With RPBE, we obtain for trigonal VZrTiN3 (space group P3m1, trigonal) a near-Fermi-level density of states (DOS, window half-width ≈ 0.2 eV) of 0.508 states/eV per atom.
Calculations on hcp gold with r2SCAN (remark: doubtful) yield a volume of 18 Å³/atom. Measurements on it find a volume of 17.77 Å³/atom (diffraction).
Calculations on orthorhombic AlSc2N3 (space group Immm, orthorhombic) (at 6 GPa) with MACE-MPA-0 (machine-learned potential) yield a volume of 10 Å³/atom.
With PBEsol, we obtain for orthorhombic MgZn2S2Se (space group Imm2, orthorhombic) a formation energy per atom of -0.9 eV atom⁻¹.
Calculations on Nb3MoO6 (space group R3) (+1% biaxial strain in the (0001) plane) with r2SCAN yield a volume of 11 Å³/atom.
With PBE+U, we obtain for trigonal Gd2Co5Si8 (space group P-3m1, trigonal) a cell parameter a of 3.886 Å and a length of lattice vector c of 16.30 Å.
With PBEsol, we obtain for orthorhombic Ta10Ge5Si (space group Fmm2, orthorhombic) (under biaxial strain of -1.2% in the (001) plane) a volume of 16 Å³/atom.
With r2SCAN, we obtain for table salt a volume of 22 Å³/atom. As measured, NaCl (Fm-3m) has a volume of 22.19 Å³/atom (diffraction).
Calculations on Pb2ZrSnSe6 (space group Cm) with PBE0@PBE yield a calculated Eg (direct) of 2.269 eV.
With GW (G0W0 from PBE), we obtain for TiOF2 (space group P4/mmm) a calculated Eg (direct) of 4.229 eV.
With PET-OMat-S+D3(BJ) (machine-learned potential), we obtain for rhombohedral Al2NP (space group R3m, rhombohedral) (under biaxial strain of -2.4% in the (0001) plane) a frequency of the lowest Γ-point optical mode (negative values denote imaginary frequencies) of 183.5 cm^-1.
With r2SCAN, we obtain for orthorhombic Sn2GeSi2 (space group Imm2, orthorhombic) (uniaxially strained by -1.2% along [100]) a cell parameter a of 4.102 Å, a cell parameter along the b axis of 4.211 Å, a length of lattice vector c of 30.04 Å, a crystal density of 4.687 g/cm³, an average nearest-neighbour interatomic distance of 2.502 Å and a minimum distance from Sn to its nearest neighbors of 2.584 Å.